Simulation summary

* Zr5PbSe8 [C2/m]: rVV10 mean density of states in a window of roughly ±0.4 eV centred on EF 0.574 states/eV per atom
* MnFe14Si [Cmmm], +0.75% uniaxial strain along [100]: DFT-PBEsol mean density of states in a window of roughly ±0.4 eV centred on EF 1.018 states/eV per atom, spin polarization P close to the Fermi level 27.12 %, largest local magnetic moment (spin contribution) 2.254 μB, total energy per atom referenced to zero strain 0.312 meV atom⁻¹, uniaxial stress (+ tensile, − compressive) 1.276 GPa
* SrCa7Ni4 [P1], under biaxial strain of +1.5% in the (100) plane: DFT (r2SCAN) mean density of states in a window of roughly ±0.4 eV centred on EF 0.795 states/eV per atom, total energy per atom referenced to zero strain 1.833 meV atom⁻¹, average in-plane stress (tensile positive) 0.617 GPa
* Ag3Rh3Ir6Al4 [Cm]: DFT (r2SCAN) mean density of states in a window of roughly ±0.4 eV centred on EF 0.810 states/eV per atom, Hill shear modulus 72.52 GPa, aggregate Young's modulus Y (VRH) 195.8 GPa, Poisson's ratio from the Hill-averaged bulk and shear moduli 0.350, polycrystalline P-wave velocity 4.827 km/s, transverse sound velocity vt of the polycrystalline aggregate 2.317 km/s
* vanadium diselenide [P-3m1], magnetic moments reversed on every other (10-11) plane: MS-PBEl mean density of states in a window of roughly ±0.4 eV centred on EF 0.545 states/eV per atom, largest local magnetic moment (spin contribution) 1.145 μB
* Fe9Co2Pt [P4/mmm]: optPBE-vdW mean density of states in a window of roughly ±0.4 eV centred on EF 0.796 states/eV per atom, spin polarization P close to the Fermi level -24.12 %, largest local magnetic moment (spin contribution) 2.639 μB
* TaMoFe4 [P-3m1], +2.4% biaxial strain in the (0001) plane: DFT (r2SCAN) mean density of states in a window of roughly ±0.4 eV centred on EF 0.919 states/eV per atom, spin polarization P close to the Fermi level 2.18 %, largest local magnetic moment (spin contribution) 2.470 μB
* NbW3S7Se [P3m1]: SCAN mean density of states in a window of roughly ±0.4 eV centred on EF 0.203 states/eV per atom
* Hf2Nb3MoN6 [Amm2], under biaxial strain of -1% in the (001) plane: hybrid DFT (HSE06) mean density of states in a window of roughly ±0.4 eV centred on EF 0.254 states/eV per atom, total energy per atom referenced to zero strain 4.621 meV atom⁻¹, average in-plane stress (tensile positive) -6.992 GPa
* MgPd2Zn [P4/mmm], ordering with P4/mmm symmetry, 67% of pairs unlike: DFT-PBEsol (remark: doubtful: the k-mesh, or the interpolation on it, may be too coarse) mean density of states in a window of roughly ±0.4 eV centred on EF 0.244 states/eV per atom, ΔE relative to the Fm-3m configuration -11.78 meV atom⁻¹
* V4CoNi3Si4 [Pmm2]: DFT-PBEsol mean density of states in a window of roughly ±0.4 eV centred on EF 0.665 states/eV per atom, Hill shear modulus 66.27 GPa, aggregate Young's modulus Y (VRH) 177.7 GPa, Poisson's ratio from the Hill-averaged bulk and shear moduli 0.341, polycrystalline P-wave velocity 6.905 km/s, transverse sound velocity vt of the polycrystalline aggregate 3.392 km/s
* hexagonal Mn5Ge3, under biaxial strain of -2.4% in the (0001) plane: DFT (r2SCAN) mean density of states in a window of roughly ±0.4 eV centred on EF 0.423 states/eV per atom, spin polarization P close to the Fermi level -26.89 %, largest local magnetic moment (spin contribution) 3.338 μB; vs measured: unstrained Mn5Ge3 (hexagonal D8_8 Mn5Si3-type, P63/mcm): ordered moment 2.6 μB (for Mn, magnetometry)
* platinum difluoride [Pa-3]: LAK mean density of states in a window of roughly ±0.4 eV centred on EF 0.670 states/eV per atom
* ZrTiAs2Se2 [C2/m]: DFT-PBEsol mean density of states in a window of roughly ±0.4 eV centred on EF 0.206 states/eV per atom, ΔE relative to the Imm2 configuration 0.649 meV atom⁻¹
* dinickel boride [Immm], 4 GPa: DFT (r2SCAN) mean density of states in a window of roughly ±0.4 eV centred on EF 0.398 states/eV per atom
* IrNi3Ag6Al2 [P3m1], at the lattice parameters of IrNi3Cu6Al2: DFT-PBEsol mean density of states in a window of roughly ±0.4 eV centred on EF 0.439 states/eV per atom
* Ge3Bi2Te6 [R3m], at 2 GPa: optPBE-vdW mean density of states in a window of roughly ±0.4 eV centred on EF 0.268 states/eV per atom
* MoSn2 [Fddd]: HSEsol mean density of states in a window of roughly ±0.4 eV centred on EF 0.345 states/eV per atom
* Y3Cu3AlIn2 [Amm2], ordering with Amm2 symmetry, 33% of pairs unlike: DFT (r2SCAN) mean density of states in a window of roughly ±0.4 eV centred on EF 0.484 states/eV per atom, energy relative to the Amm2 ordering with 67% unlike pairs 2.848 meV atom⁻¹
* TiNbRh2Cu [Ama2]: HISS mean density of states in a window of roughly ±0.4 eV centred on EF 0.501 states/eV per atom
* IrPtCo6Si4 [Pm], biaxially strained by +1% in the (001) plane, cell otherwise fixed: DFT (r2SCAN) mean density of states in a window of roughly ±0.4 eV centred on EF 0.552 states/eV per atom, spin polarization P close to the Fermi level -35.97 %, largest local magnetic moment (spin contribution) 1.292 μB
* Sc4Ni6SiGe [P-3m1], uniaxial strain ∥ [11-20]: +1.6%, transverse dimensions constant: DFT (r2SCAN) mean density of states in a window of roughly ±0.4 eV centred on EF 0.577 states/eV per atom, total energy per atom referenced to zero strain 2.909 meV atom⁻¹, uniaxial stress (+ tensile, − compressive) 4.163 GPa
* TiSiGe [P2/c], -4.5% biaxial strain in the (010) plane, other dimensions held: DFT (r2SCAN) mean density of states in a window of roughly ±0.4 eV centred on EF 0.337 states/eV per atom, total energy per atom referenced to zero strain 69.52 meV atom⁻¹, average in-plane stress (tensile positive) -18.48 GPa
* SrMg6Zn4 [P-6m2]: OFR2 mean density of states in a window of roughly ±0.4 eV centred on EF 0.377 states/eV per atom